Calculated properties

[r2SCAN] LaAgSe2 in P2/m: formation energy = -1.5 eV atom⁻¹
[PET-OMat-S (machine-learned potential)] SrCaN₂H in P1̄: formation energy = -0.6 eV atom⁻¹
[LDA] Ga₄S₄TeSe in Imm2: formation energy = -0.6 eV atom⁻¹
[RPA@r2SCAN] MoRh2 in Immm: formation energy = -0.2 eV atom⁻¹
[MACE-MPA-0 (machine-learned potential)] SrCu₂Ga in R3̄m: formation energy = -0.3 eV atom⁻¹
[rVV10] ZrSnSe₂Te₂ in P3m1: formation energy = -0.6 eV atom⁻¹
[RPA@r2SCAN] AlB2-type MgB2 in P6/mmm: formation energy = -0.2 eV atom⁻¹ [measured: formation enthalpy = -55.66 kJ/mol (calorimetry)]
[r2SCAN] Y₃ScAs₃S in Amm2: formation energy = -1.9 eV atom⁻¹